Computed values

| compound | space group | system | functional | remark | highest phonon wavenumber at q = 0 (without LO–TO splitting) [cm⁻¹] | measured |
|---|---|---|---|---|---|---|
| Cd2AsCl | #166 | - | MACE-MPA-0 (machine-learned potential) | without LO-TO splitting | 144 | - |
| In6P5As | #25 | - | PET-OMat-S (machine-learned potential) | without LO-TO splitting | 320 | - |
| TiO2 | Fd-3m | - | DFT (PBE) | without LO-TO splitting | 969 | TiO2 (rutile, P42/mnm): highest zone-centre phonon = 826 cm⁻¹ (Raman) |
| ordered Si0.5Ge0.125Sn0.375 | #8 | - | PET-MAD-S 1.6 (machine-learned potential) | without LO-TO splitting | 419 | - |
| ordered Ge1.5Si0.5C | #156 | - | GFN1-xTB (tight binding) | without LO-TO splitting | 706 | - |
| RuO2 (ruthenium(IV) oxide) | #136 | uniaxially strained by -1% along [001] | DFT (PBEsol) | without LO-TO splitting | 712 | unstrained RuO2 (rutile, P42/mnm): highest zone-centre phonon = 716 cm⁻¹ (single crystal, B2g, highest of Raman-active modes only, Raman scattering) |
| HgMg2SeTe2 | P3m1 | +2.4% biaxial strain in the (0001) plane | PET-OMAD-S+D3(BJ) (machine-learned potential) | without LO-TO splitting | 287 | - |
| Pb2SnTiO6 | #225 | - | MACE-MPA-0 (machine-learned potential) | without LO-TO splitting | 746 | - |
| BiSb (bismuth antimonide) | #160 | ε_biax = +4.5% in the (11-20) plane | DFT (PBEsol) | without LO-TO splitting | 123 | - |
| TaCu2Al | #99 | - | r2SCAN meta-GGA | without LO-TO splitting | 322 | - |
| NaCl-type indium(III) phosphide | - | same cell size and shape as InAs | DFT-LDA | without LO-TO splitting | 112 | unstrained InP (zinc blende, F-43m): highest zone-centre phonon = 302 cm⁻¹ (confocal micro-Raman) |
| ordered Zn0.4Hg0.6Se0.2Te0.8 | #44 | - | Stillinger-Weber (force field) | without LO-TO splitting | 269 | - |
| ScGaAlN3 | #44 | - | DFT (PBE) | without LO-TO splitting | 617 | - |
| ScFePd | Imma | - | MACE-MPA-0 (machine-learned potential) | without LO-TO splitting | 261 | - |
| Au2MnSnS4 | #121 | - | MACE-MPA-0 (machine-learned potential) | without LO-TO splitting | 267 | - |
| K2ClBr | R-3m | +1.5% uniaxial strain along [11-20] | vdW-DF-cx | without LO-TO splitting | 149 | - |
| CdMnS2 | #156 | same cell size and shape as CdMnSe2 | DFT (PBE) | without LO-TO splitting | 236 | - |
| ZrWTe8 | #89 | - | PET-OMat-S (machine-learned potential) | without LO-TO splitting | 200 | - |
| wurtzite GaN | P63mc | +1% uniaxial strain along [11-20] | vdW-DF-cx | without LO-TO splitting | 658 | unstrained GaN (P63mc): highest zone-centre phonon = 692 cm⁻¹ (300 K, inelastic x-ray scattering) |
| cubic BTO | - | uniaxially strained by -2.4% along [110] | rigid-ion Morse (force field) | without LO-TO splitting | 672 | unstrained BaTiO3 (tetragonal perovskite, P4mm): highest zone-centre phonon = 520 cm⁻¹ (powder, 300 K, Raman spectroscopy) |
| AlCl3 (aluminium chloride) | #150 | - | DFT (PBE) | without LO-TO splitting | 374 | - |
| LuTaO4 (lutetium tantalate) | #13 | - | CHGNet 0.3.0 (machine-learned potential) | without LO-TO splitting | 774 | - |
| Pb4Ge2Se4TeS | Amm2 | - | MACE-MPA-0 (machine-learned potential) | without LO-TO splitting | 222 | - |
| Ga2AlPAs2 | #156 | +1% biaxial strain parallel to (0001), zero out-of-plane strain | DFT (PBE) | without LO-TO splitting | 408 | - |